Calculated properties

crystal & symmetry & theory & shear modulus [GPa] & Young's modulus [GPa] & measured \\
\hline
WRhPd & Imm2, orthorhombic & r2SCAN meta-GGA & 126 & 329 & - \\
Li$_{3}$Ti$_{5}$Co$_{3}$Ni$_{2}$Ge$_{5}$ & I-4m2, tetragonal & r2SCAN meta-GGA & 98 & 242 & - \\
Ga$_{3}$Rh$_{5}$O$_{12}$ & R3, rhombohedral & r2SCAN meta-GGA & 102 & 269 & - \\
Sr2GeI2 & P21/m & r2SCAN+rVV10 & 16 & 39 & - \\
Sb$_{2}$Te$_{3}$ & Pnma, orthorhombic & r2SCAN+rVV10 & 8.7 & 23.3 & Sb2Te3 (R-3m): shear modulus = 18 GPa (polycrystal, 300 K, resonant ultrasound), Young's modulus = 45 GPa (polycrystal, 300 K, resonant ultrasound) \\
Sc$_{3}$Pd$_{7}$Au$_{2}$ & Cmmm, orthorhombic & r2SCAN+rVV10 & 80 & 208 & - \\
CaB2C14 & Cmm2 & r2SCAN meta-GGA & 86 & 201 & - \\
Li$_{2}$Sr$_{2}$Ca$_{2}$Ge$_{2}$Te$_{4}$Se$_{3}$ & R-3m, rhombohedral & r2SCAN+rVV10 & 15 & 39 & - \\
chalcopyrite MgSiAs$_{2}$ & I-42d, tetragonal & r2SCAN+rVV10 & 32 & 82 & - \\
Mg3Ag & Pm-3m & DFT (PBEsol) & 16 & 44 & - \\
Ga$_{4}$BiSb$_{3}$ & I-42m, tetragonal & r2SCAN meta-GGA & 32 & 79 & - \\
Cs$_{4}$NiPdSbP$_{3}$ & Amm2, orthorhombic & r2SCAN meta-GGA & 9 & 24 & - \\
Sc$_{2}$GeO$_{5}$ & C2/c, monoclinic & r2SCAN meta-GGA & 67 & 176 & - \\
CsCuO$_{2}$ & Cmcm, orthorhombic & r2SCAN+U & 13 & 34 & - \\
Li2BaY2Sc2Te6 & R-3m & r2SCAN meta-GGA & 22 & 58 & - \\
Y$_{3}$S$_{3}$Cl & Pm-3m, cubic & r2SCAN meta-GGA & 44 & 112 & - \\
WMo$_{2}$O$_{6}$ & P4$_{2}$nm, tetragonal & r2SCAN+U & 98 & 258 & - \\
LuTiN$_{2}$ & P4/nmm, tetragonal & r2SCAN+rVV10 & 173 & 413 & - \\
Zr4NbN2 & I4/mmm & DFT (PBEsol) & 69 & 181 & - \\
TlAgGeTe3 & P4/mcc & r2SCAN meta-GGA & 7 & 19 & - \\
Sb$_{5}$Se$_{8}$ & F-43m, cubic & r2SCAN+rVV10 & 4 & 12 & - \\
MgIn$_{2}$Te$_{2}$Se$_{2}$ & C2, monoclinic & r2SCAN+rVV10 & 15 & 39 & - \\
NaCl-type SnP & - & DFT (PBEsol) & 47 & 119 & - \\
BiInSe$_{3}$ & R3m, rhombohedral & r2SCAN+rVV10 & 15 & 39 & - \\
Zr$_{3}$NbN$_{4}$ & Pm-3m, cubic & r2SCAN meta-GGA & 156 & 393 & - \\
NiPtAl$_{2}$Si$_{2}$ & P-4m2, tetragonal & r2SCAN meta-GGA & 68 & 179 & - \\
NaCuGa2Te4 & I-42m & r2SCAN meta-GGA & 13 & 36 & - \\
Cs$_{2}$SbAs & P2$_{1}$2$_{1}$2$_{1}$, orthorhombic & r2SCAN+rVV10 & 5 & 14 & - \\
OsSiS & Pmn2$_{1}$, orthorhombic & r2SCAN+rVV10 & 138 & 334 & - \\
Cs2TiSnW2O8(AsO4)2 & P1 & r2SCAN meta-GGA & 16 & 40 & - \\
Ruddlesden-Popper Ca$_{2}$MnO$_{4}$ & I4$_{1}$/acd, tetragonal & r2SCAN+U & 85 & 215 & - \\
Y4GaSe3 & I4/mmm & r2SCAN meta-GGA & 48 & 119 & - \\